Computed values

In experiments on CO2 (Pa-3), the bulk modulus is 8 GPa (from measured speeds of sound).
Task: estimate the r²SCAN+rVV10 result for carbon dioxide phase I.
Answer: bulk modulus 13 GPa

Q: What does r2SCAN meta-GGA give for MnBe2 (space group Fd-3m)?
A: The bulk modulus is 107 GPa.

Task: estimate the r²SCAN+U result for V$_3$SnO$_9$ (space group Cc).
Answer: bulk modulus 40 GPa

Q: What does r2SCAN meta-GGA give for barium tritelluride (space group P$\bar{4}$2$_1$m)?
A: The bulk modulus is 26 GPa.